DFT results

| formula | symmetry | case | measured | theory | remark | result |
|---|---|---|---|---|---|---|
| CdCl2-type NiBr2 | - | - | volume = 24.21 Å³/atom (diffraction) | r²SCAN | - | atomic volume 25 Å^3/atom |
| Rb2Ni3Te4 | Fmmm | - | - | HSE | - | calculated lowest direct bandgap 1.52 eV |
| MnBr2 | Cmcm | - | - | r²SCAN+U+rVV10 | - | magnetic moment 0.0 μB/atom |
| Rb4RaPu3O12 | Cm | - | - | r²SCAN+rVV10 | - | bulk modulus B_0 58 GPa |
| Mg2ZnAs2 | Cmc21 | - | - | GGA-PBE | - | magnetic moment 0.0 μB/atom |
| tetragonal SrWO4 | - | - | - | DD-r²SCANH with spin-orbit coupling | - | calculated band-gap energy 7.7 eV |
| Ho6Lu2N7 | Fm-3m | - | - | r²SCAN | - | formation energy from the elements -1.9 eV/atom |
| Cs2CuO2 | Imma | - | - | r²SCAN | - | calculated band-gap energy 0.7 eV |
| Sr2Ac2Fe4O11 | P4/mmm | - | - | r²SCAN | - | crystal density 7.00 g/cc; formation energy ΔE_cp relative to the most competing phases 54 meV/atom; crystal binding energy relative to isolated atoms 5.73 eV/atom |
| Mn5VO8 | F-43m | - | - | r²SCAN | - | magnetic moment 1.0 μB/atom |
| Bi4Th3O11I2 | Cm | - | - | r²SCAN+rVV10 | - | formation energy from the elements -2.5 eV/atom |
| RbCoBr3 | R-3c | - | - | r²SCAN+rVV10 | - | atomic volume 27 Å^3/atom |
| O3-NaTiO2 | R-3m | - | - | r²SCAN+U | - | calculated lowest direct bandgap 1.59 eV |
| MnVF5 | C2/c | - | - | r²SCAN+U | - | calculated band-gap energy 1.9 eV |
| NiMn2S3 | P63/mcm | - | - | r²SCAN+rVV10 | - | magnetic moment 0.0 μB/atom |
| YCu3P2 | P-3m1 | - | - | HSE | - | calculated band-gap energy 0.0 eV |
| BeNi3S4 | P-4m2 | - | - | r²SCAN | - | atomic volume 15 Å^3/atom |
| Na2CN2 | C2/m | - | - | GGA-PBE | - | bulk modulus B_0 40 GPa |
| Sr2NiSbO6 | I4/m | - | - | r²SCAN | the magnetic order is undecided | largest atomic magnetic moment 1.67 μ_B; magnetisation μ_0M 0.00 T; Fermi-level spin polarization magnitude 0.0 %; FM stabilisation energy against the most favourable competing order -3.9 meV per magnetic atom |
| Na2CuAs | Cmcm | - | - | DD-r²SCANH with spin-orbit coupling | - | smallest vertical gap relative to the band gap E_g, both from DD-r2SCANH 0.12 eV |
| FeBr2 | C2/m | - | FeBr2 (P-3m1): ordered moment = 4.2 μB (for Fe, 4.2 K), saturation moment per atom = 1.416 μB (in a saturating field, 4.2 K, magnetization above the metamagnetic transition at 3.15 T) | r²SCAN+U+rVV10 | - | largest atomic magnetic moment 3.64 μ_B; magnetisation μ_0M 0.00 T; FM stabilisation energy against the most favourable competing order -1 meV per magnetic atom |
| AuNbI6 | P-31c | - | - | mBJ | - | calculated TB-mBJ bandgap 0.21 eV |
| Ba2ScHO3 | I4mm | - | - | r²SCAN+rVV10 | - | formation energy from the elements -2.9 eV/atom |
| Cs2SbCl6 | P4/mmm | - | - | HSE | - | calculated band-gap energy 0.2 eV |
| TiV2Al | Fm-3m | - | - | GGA-PBE | - | formation energy from the elements -0.1 eV/atom |
| CeCu2Al7 | Amm2 | - | - | GGA-PBE | - | crystal density 4.35 g/cc; formation energy ΔE_cp relative to the most competing phases 49 meV/atom; crystal binding energy relative to isolated atoms 3.78 eV/atom; Fermi-level density of states 0.70 per eV per atom |
| Ta4PtSi | P4/mcc | - | - | GGA-PBE | - | crystal density 15.36 g/cc; formation energy ΔE_cp relative to the most competing phases 61 meV/atom; crystal binding energy relative to isolated atoms 7.58 eV/atom; Fermi-level density of states 0.94 per eV per atom |
| MnCuGe | Pnma | - | - | r²SCAN | - | magnetic moment 0.0 μB/atom |
| K2TlAc3Se6 | C2/m | - | - | r²SCAN | - | r2SCAN high-frequency relative permittivity 5.22 |
| FeGa2O4 | I41/amd | start: r²SCAN | - | DFT (r²SCAN) | - | r2SCAN mean-field band gap underlying one-shot GW 0.14 eV |
| RbCr(SeO4)2 | P-3 | - | - | r²SCAN | - | atomic volume 15 Å^3/atom |
| RbAgSe2 | P4/mbm | - | - | HSEsol | - | calculated band-gap energy 1.2 eV |